First-principles data

Experimentally, Fe3Ge (P63/mmc) has a volume of 12.21 Å³/atom (diffraction). We ran r²SCAN on L12 Fe$_3$Ge and found that its atomic volume is 12 Å³ per atom. When OsMn in P$\bar{6}$m2 is calculated with r²SCAN, the atomic volume is 14 Å³ per atom. When SbAsTe$_3$ in C2/m is calculated with r2SCAN+rVV10, the atomic volume is 31 Å³ per atom. In experiments on SiSe2 (Ibam), the volume is 28.25 Å³/atom (diffraction). When silicon(IV) selenide in Ibam is calculated with r²SCAN, the atomic volume is 31 Å³ per atom. We ran HSE on Fe$_{17}$O$_{18}$ in P$\bar{1}$ and found that its atomic volume is 10 Å³ per atom. We ran r2SCAN+rVV10 on Cu3AsTe4 in I-42m and found that its atomic volume is 26 Å³ per atom. As measured, Sn7Ir3 (Im-3m) has a volume of 20.45 Å³/atom (diffraction). When Sn$_7$Ir$_3$ in Im$\bar{3}$m is calculated with r²SCAN, the atomic volume is 21 Å³ per atom. We ran r2SCAN+U on NiTeO$_4$ in P2$_1$/c and found that its atomic volume is 11 Å³ per atom.